With DFT (r2SCAN), we obtain for a neutral aluminum-on-cobalt antisite defect (Al_Co) in RuCoAl2 (P4/mmm) (simulation box of 32 atoms) a mean outward shift of the defect site's first shell of neighbours of 0.102 Å and a largest shift of a host atom of 0.123 Å.
With rev-vdW-DF2, we obtain for a freestanding sheet of PbSnS2 (P2_1/m) (3-layer stack) a hole mass (harmonic mean over directions) of 0.388 m_e.
With rVV10, we obtain for arsenic replacing sulfur (As_S) (site 3 of 3) in ordered W0.4Mo0.6S0.6Se1.4 (Cm) (on 1 of 6 sublattice sites) (remark: doubtful: it relaxed to a cell whose proportions differ from the given one's by over 8%) a theoretical widest gap near the Fermi level of 0.705 eV and a theoretical gap between filled and empty levels of 0.000 eV.
With PBE+D3(BJ), we obtain for the Li2ZnGe (110) surface (F-43m) (6.5 Å thin film) a work function of 3.90 eV.
With RPBE, we obtain for the (111) surface of Ir2P (Fm-3m) (16.1 Å film) (remark: doubtful: it includes the strain energy of another functional's geometry) a surface energy of 1.92 J/m².
Calculations on the PdNiGe (001) surface (P4/nmm) (6.2 Å thin film) with DFT (r2SCAN) yield a surface energy of 1.16 J/m².
With r2SCAN+rVV10, we obtain for a sheet of Sb2S3 (C2/m) (2 layers) an electron affinity of 4.79 eV.
Calculations on N substituting for C in rock-salt VC (Fm-3m) (1 in 16) with DFT (r2SCAN) yield a density of states within about 0.4 eV of the Fermi level of 0.527 states/eV per atom.
Calculations on 3C-silicon carbide (F-43m) with GFN1-xTB (tight binding) yield a highest zone-centre vibration of the computed cell of 712.8 cm⁻¹.
With PBE+D3(BJ), we obtain for a sheet of HgSnSe3 (P3m1) (3 layers) a theoretical band gap of 0.00 eV.
Calculations on a sheet of P with HSE06@PBE yield an ionization energy of 6.66 eV.
Calculations on ordered CdSe0.5Te0.5 (P3m1) with DFT-LDA yield a lattice constant a of 4.376 Å, a lattice constant c of 7.169 Å, a density of 6.026 g/cm³, a mean distance to the nearest neighbour of 2.642 Å and a shortest distance between two atoms of 2.598 Å.
With DFT (PBE), we obtain for SnSi2CGe2 (Imm2) a lattice constant a of 3.840 Å, a lattice constant b of 11.32 Å, a lattice constant c of 5.425 Å, a density of 4.675 g/cm³, a mean distance to the nearest neighbour of 2.136 Å and a shortest distance between two atoms of 1.898 Å.
Calculations on a film with its surfaces parallel to the (100) planes of PdNiInSb (roughly 7 angstroms thick, using the ordered phase's crystallographic axes) with DFT (r2SCAN) yield a density of states within about 0.2 eV of the Fermi level of 0.416 states/eV per atom.
With optB88-vdW, we obtain for a freestanding sheet of bulk Janus 3R-MoSSe (2-layer stack) (remark: doubtful) an ionization energy of 4.70 eV.
Calculations on NaMnF4 (P2_1/c) with DFT (PBE) yield a lattice constant a of 5.838 Å, a lattice constant b of 5.004 Å, a lattice constant c of 5.929 Å, a density of 3.119 g/cm³, a mean distance to the nearest neighbour of 1.942 Å and a β of the conventional cell of 108.9 °. Experiment gives it a = 5.736, b = 4.892, c = 5.748 Å (single crystal, single-crystal X-ray diffraction, on the paper's own axes).